Compound, Symmetry, Case, Functional, Remark, Result, experimental value
trigonal TaNb3S4Se4, P3m1, -, LDA, doubtful, mean density of states in a window of roughly ±0.4 eV centred on EF 0.687 states/eV per atom, -
hexagonal YTeCl, P6_3mc, -, r2SCAN, -, formation energy per atom -2.00 eV/atom, -
1T-TiTe2, P-3m1, "ultrathin sheet, 3 layers", rev-vdW-DF2, -, mean density of states in a window of roughly ±0.2 eV centred on EF 0.478 states/eV per atom, -
MnP, -, "(001)-oriented slab, about 9 Å thick", RPBE, -, mean density of states in a window of roughly ±0.2 eV centred on EF 0.616 states/eV per atom; spin polarisation near the Fermi level -40.72 %; largest on-site spin moment 2.442 Bohr magnetons, -
thortveitite-type Mg2As2O7, C2/m, "(110)-oriented surface, 10.2 Å film", PBEsol, -, ionization potential (IP) 7.67 eV, -
L12 AlFe3, Pm-3m, "(111) surface, 8.3 Å film", LDA, -, net spin moment 1.75 μB/atom, -
VCrBr6, -, ultrathin sheet, PBE, doubtful, formation energy per atom -0.96 eV/atom, -
TaSe2, -, ultrathin sheet, rSCAN, -, WF 5.55 eV, -
SnGe, F-43m, "(110) surface, 4.4 Å film, hydrogen-capped", PBE, -, surface energy referenced to the bulk and molecular H2 0.397 J m-2, -
cubic Zr4CN3, Pm-3m, -, PBEsol, -, atomic volume 12.0 Å³/atom, -
orthorhombic ordered Sn0.5Ge0.5S, Pmc2_1, "ultrathin sheet, 2 layers", HSE06@PBE, -, calculated lowest direct band-gap energy E_dir 2.011 eV, -
BiSbSeS2, -, ultrathin sheet, HSE06, doubtful, conduction band minimum below the vacuum level 4.98 eV, -
rhombohedral Zn3In2O6, R3m, "neutral Vac_O defect (site 6 of 6), 33-atom cell, from the pure elements", PBEsol, -, formation enthalpy 4.08 eV, -
monoclinic BaNCSCl, P2_1/m, "(010)-oriented surface, 9.1 Å film", PBEsol, -, conduction band minimum below the vacuum level 1.76 eV, -
trigonal ordered Sn1.5Ge0.5C, P3m1, "(11-20)-oriented surface, 3.8 Å film", r2SCAN, -, calculated lowest direct band-gap energy E_dir 0.928 eV, -
ZrTa7C8, P2/m, -, PBEsol, -, mean density of states in a window of roughly ±0.4 eV centred on EF 0.310 states/eV per atom, -
trigonal ZrTe2, P-3m1, -, MACE-MPA-0 (machine-learned potential), doubtful: it includes the strain energy of another functional's geometry, formation energy per atom -0.88 eV/atom, "formation enthalpy -294.1 kJ/mol (powder, 298.15 K, fluorine combustion calorimetry)"
rhombohedral ordered Ga0.5Al0.5P, R3m, "(11-20)-oriented surface, 7.7 Å film", PBE, doubtful: it includes the strain energy of another functional's geometry, E_surf 0.85 J m-2, -
rhombohedral ordered CdS0.6Se0.4, R3m, "(11-20)-oriented surface, 8.4 Å film", SevenNet-l3i5 (machine-learned potential), -, E_surf 0.30 J m-2, -
IrTe2, -, "(100)-oriented slab, about 10 Å thick, with Se for the outermost Te", PBEsol, -, WF 5.22 eV, -
cubic HgTe, F-43m, "(110)-oriented surface, 9.4 Å film", SCAN, -, calculated lowest direct band-gap energy E_dir 0.579 eV, bulk HgTe (F-43m): band gap 0.0 eV (300 K)
monoclinic ordered SiTe0.5S1.5, C2, -, PBE, -, a 10.45 Å; lattice parameter b 5.747 Å; c 6.145 Å, -
orthorhombic Co2Cu3, Immm, "(001)-oriented surface, 6.1 Å film", PBEsol, -, ⟨dNN⟩ 2.419 Å; slab thickness between the outermost nuclei 4.804 Å; minimum distance between any two atoms 2.402 Å, -
monoclinic PbZrSe2S, Cm, -, rev-vdW-DF2, -, a 6.628 Å; lattice parameter b 3.827 Å; c 10.70 Å; ρ 6.109 g/cm³; ⟨dNN⟩ 2.688 Å; mean nearest-neighbour (NN) distance of sulfur for a coordination number of 3 2.575 Å, -